First-principles data

Crystal  Space group  System  Method  Remark  Volume per atom [A^3/atom]  measured
Cd2SSe  R-3m, no. 166  -  DFT-PBE  -  22.1  -
rock-salt rubidium bromide  Fm-3m, no. 225  -  PET-OMat-S (machine-learned potential)  -  43.3  volume 40.65 Å³/atom (diffraction)
BCV  P-6m2, no. 187  -1.2% (11-20) biaxial strain  MACE-MPA-0 (machine-learned potential)  -  7.3  -
Pb3ZrTi2O9  P4/mmm  -  DFT (LDA)  -  12.5  -
CsCl-type LaZn  Pm-3m, no. 221  -3% (111) biaxial strain  DFT (LDA)  -  23.8  unstrained LaZn (Pm-3m): volume 26.37 Å³/atom (diffraction)
R8 elemental silicon  -  under an applied pressure of 5 GPa  PET-OMAD-S (machine-learned potential)  -  16.7  Si (Fd-3m) at ambient pressure: volume 20.02 Å³/atom (298 K, diffraction)
Cu2HfSe4Zn  I-4, no. 82  -1% strain applied along the [001] axis  MACE-MPA-0 (machine-learned potential)  -  23.6  -
β-molybdenum monoboride  -  -  rSCAN  -  10.3  MoB (I41/amd): volume 10.23 Å³/atom (diffraction)
rock-salt sodium fluoride  -  under an applied pressure of 9 GPa  r2SCAN+rVV10  -  10.6  NaF (Fm-3m) at ambient pressure: volume 12.49 Å³/atom (341 K, diffraction)
B4PbZn  Pmmm, no. 47  -  DFT-r2SCAN  -  11.7  -
trigonal tellurium  P3121, no. 152  -4.5% strain applied along the [1-100] axis  PET-OMat-S+D3(BJ) (machine-learned potential)  -  32.5  unstrained Te (P3221): volume 33.77 Å³/atom (diffraction)
AuO6PSn2  Pmm2, no. 25  -  DFT-PBEsol  -  14.0  -
Au3Pd3Sn2  R-3m, no. 166  -  DFT-r2SCAN  -  17.7  -
NbO6Sr2Ti  P4/mmm, no. 123  +0.8% strain applied along the [110] axis  DFT-PBEsol  -  12.5  -
As2In5NP2  R3m, no. 160  -  GFN1-xTB (tight binding)  -  25.0  -
nickel monoarsenide  Cmc21, no. 36  -  vdW-DF2  doubtful  16.5  volume 14.27 Å³/atom (diffraction)
C2TaW  P-6m2, no. 187  -  DFT-PBE  -  12.7  -
HfSi4Ti2V  Pmm2, no. 25  -  DFT-r2SCAN  -  15.2  -
As4B2GaIn  P4/mmm, no. 123  -  PET-OMAD-S (machine-learned potential)  -  17.0  -
AuAgIn6  R-3m  -  PET-OMAD-S (machine-learned potential)  -  23.0  -
Al13As4Cr4  F-43m, no. 216  -  DFT-PBE  -  16.1  -
barium lead oxide  Imma, no. 74  relaxed from Imma  DFT-PBE  -  17.0  volume 15.44 Å³/atom (diffraction)
HfZr4O10  R-3m  at 3 GPa  SevenNet-l3i5 (machine-learned potential)  -  11.1  -
AuCsF2  R-3m, no. 166  -  PET-MAD-S 1.6 (machine-learned potential)  -  19.5  -
CoFe3S2Se2  Pm, no. 6  -3% strain applied along the [100] axis  DFT-PBEsol  -  12.9  -
Br2FNa  P4/mmm, no. 123  under an applied pressure of 1.5 GPa  PET-MAD-S 1.6+D3(BJ) (machine-learned potential)  -  22.0  -
AgCd2InS4  Pmn21  -  DFT-PBEsol  -  24.3  -
S4Se3Zn7  R3m, no. 160  -  optB88-vdW  -  21.9  -
AsGa6P5  P3m1, no. 156  -  GFN1-xTB (tight binding)  -  22.8  -
NbNiSi  F-43m, no. 216  under an applied pressure of 6 GPa  DFT (LDA)  -  14.0  -
B6Ni21Pb2  Fm-3m, no. 225  -  DFT-PBE  -  10.4  -
sodium aurate  C2/m, no. 12  -  MACE-MPA-0 (machine-learned potential)  -  14.3  -